Simulation summary

NbSTe3W, atomically thin sheet by r2SCAN+rVV10 (remark: doubtful: it includes the strain energy of another functional's geometry) -> formation energy -0.38 eV/atom
ferroelectric LiNbO3 (space group R3c) by r²SCAN (remark: doubtful: it includes the strain energy of another functional's geometry) -> formation energy -2.79 eV/atom; vs measured: formation enthalpy = -1342 kJ/mol (rhombohedral, powder, 298 K, oxide melt solution calorimetry with thermochemical cycle)
W6C5 (space group C2/m) by PET-MAD-S 1.6 (machine-learned potential) -> formation energy 0.12 eV/atom
ordered YSc1.5In1.5N4 (space group Cmm2) by PBE -> formation energy -0.96 eV/atom
NbMoAl10 (space group R-3) by PET-OMat-S (machine-learned potential) -> formation energy -0.23 eV/atom
InGaSc2O6 (space group R3) by PBE (remark: doubtful: it includes the strain energy of another functional's geometry) -> formation energy -2.54 eV/atom
ordered MgGeAs0.5P1.5 (space group C2) by SevenNet-0 (machine-learned potential) -> formation energy -0.32 eV/atom
Bi2CdS4 (space group I-42d) by PET-OMAD-S (machine-learned potential) -> formation energy -0.41 eV/atom
Sb2SnTe4 (space group R-3m), atomically thin sheet, 1 layer by vdW-DF2 (remark: doubtful: it includes the strain energy of another functional's geometry) -> formation energy -0.09 eV/atom
BiCrO3 (space group R32) by PBE -> formation energy -1.42 eV/atom
HfO4Sn (space group I4_1/amd) by PBEsol -> formation energy -2.46 eV/atom
ordered Na0.5Li0.5TaO3 (space group R3) by PBE (remark: doubtful: it includes the strain energy of another functional's geometry) -> formation energy -2.66 eV/atom
ordered Sn0.25Ge0.5Si0.25O2 (space group Cmm2) by PBEsol+D3(BJ) (remark: doubtful: it includes the strain energy of another functional's geometry) -> formation energy -2.02 eV/atom
GeHfN8Si4 (space group I-4) by PBEsol (remark: doubtful) -> formation energy -1.01 eV/atom
N2NbZr (space group P-6m2) by r²SCAN (remark: doubtful: it includes the strain energy of another functional's geometry) -> formation energy -1.57 eV/atom
Al2As3B2Sb (space group Cm) by PBEsol+D3(BJ) (remark: doubtful: it includes the strain energy of another functional's geometry) -> formation energy 0.06 eV/atom